DFT results

When CdMg2F6 [P42/mnm] is calculated with PBEsol, the shear modulus is 36 GPa and the Young's modulus is 96 GPa.
We ran r²SCAN on OsPrSi [I41md] and found that its volume is 21.3 Å³ per atom.
We ran r²SCAN on Al14Ca11O32 [C2] and found that its energy of formation is -3.30 eV per atom.
We ran r²SCAN on Ac7Ca14P6NI28 [P1] and found that its net moment is 0.00 μB per atom.
We ran r²SCAN on PtSrO3 [Pnma] and found that its bulk modulus is 85 GPa.
We ran HSE06 on LaLuO3 (lanthanum lutetium oxide) [R-3] and found that its calculated band gap is 4.92 eV. As measured, LaLuO3 (Pnma) has an optical gap of 5.6 eV (at an unstated temperature, on a single crystal).
When a (100)-oriented surface of Sn5Ni4CoZr3Sc2 [C2] is calculated with r²SCAN, the surface energy is 1.79 J/m².
When Ti6Al4Na2RbN13 [P3m1] is calculated with r2SCAN+rVV10, the density is 4.15 g/cm³, the energy above competing phases is 36 meV/atom, the cohesive energy is 5.76 eV/atom and the states at Fermi level is 0.08 per eV per atom.
We ran r²SCAN on lanthanum orthoferrite (LaFeO3) and found that its volume is 12.1 Å³ per atom. Measurements on it find a volume of 12.10 Å³/atom (50 K, diffraction).
We ran HSE06 on K8Cs3SbTe4 [I4/m] and found that its calculated least direct gap is 1.38 eV and its calculated band gap with spin-orbit coupling is 1.23 eV.
We ran r2SCAN+rVV10 on WKO3 [P63/mmc] and found that its shear modulus is 72 GPa and its Young's modulus is 187 GPa.
When SrCaSi [Pnma] is calculated with the study of doping limits (r2SCAN, against HSE06's band edges), the p-type doping limit above the valence-band top is -0.23 eV and the n-type doping limit below the conduction-band bottom is -0.73 eV.
When AuMn2LaTe2O12 [C2/c] is calculated with r2SCAN+U, the density is 6.38 g/cm³ and the energy above competing phases is 23 meV/atom.
We ran HSE06 on MgRh2Si [Fm-3m] and found that its calculated band gap is 0.00 eV.
We ran HSE06 on EuZn7Ni8C32N32 [I-42m] and found that its calculated band gap is 2.14 eV.
We ran r²SCAN on ScBi3O6 [R-3] and found that its energy of formation is -1.87 eV per atom.
We ran the study of a defect (r2SCAN, against HSE06's band edges) on an interstitial H atom in LiBC (lithium borocarbide) [P63/mmc] and found that its defect's formation energy in mid-gap, under the growth that favours it is 1.90 eV.
When TiLi5N3 [Imm2] is calculated with r2SCANh, the calculated least direct gap is 4.42 eV, the density is 2.46 g/cm³ and the energy above competing phases is 6 meV/atom. Experiment gives TiLi5N3 (cubic, Ia-3) a density of 2.3 g/cm³.
We ran r²SCAN on Ir4Fe3Li [P4/mmm] and found that its density is 15.09 g/cm³, its energy above competing phases is 69 meV/atom, its cohesive energy is 5.65 eV/atom and its states at Fermi level is 0.34 per eV per atom.
When NiMnF8 [I-4] is calculated with r2SCAN+rVV10, the net moment is 0.00 μB per atom.
We ran LDA on the (10-2) surface of ScHf8TiN12 [C2/m] and found that its surface energy is 1.62 J/m².
We ran HSE06 on Al2Se3 [Imm2] and found that its calculated least direct gap is 2.45 eV and its calculated band gap with spin-orbit coupling is 2.45 eV. As measured, Al2Se3 (wurtzite, P63mc) has a band gap of 3.1 eV (298 K). As measured, Al2Se3 (α) has a band gap of 3.1 eV.
When NiP4 [P21/c] is calculated with r²SCAN, the shear modulus is 59 GPa and the Young's modulus is 149 GPa.
We ran r²SCAN on Pt2W [P63/mmc] and found that its volume is 15.5 Å³ per atom.
When InSc3O6 [Ia-3] is calculated with r²SCAN, the bulk modulus is 180 GPa.
When MgY2GeO6 [P21/c] is calculated with HSEsol, the energy of formation is -3.10 eV per atom.
We ran r2SCAN+rVV10 on HfY14CaON15 [P4/mmm] and found that its energy of formation is -2.10 eV per atom.
We ran r²SCAN on Pt2ZrLi [Fm-3m] and found that its net moment is 0.00 μB per atom.
We ran r²SCAN on AlP (aluminium phosphide) [P6cc] and found that its calculated least direct gap is 2.55 eV. As measured, AlP (F-43m) has a smallest direct gap of 3.6 eV (298 K, at zone centre).
When InNaTe2 [R-3m] is calculated with r2SCAN+rVV10, the energy of formation is -0.70 eV per atom.
We ran r²SCAN on ZnY16Si11 [P-4] and found that its density is 4.37 g/cm³, its energy above competing phases is 34 meV/atom, its cohesive energy is 5.01 eV/atom and its states at Fermi level is 0.17 per eV per atom.
We ran r2SCAN+rVV10 on HgF2·H2O [P21/c] and found that its shear modulus is 13 GPa and its Young's modulus is 35 GPa.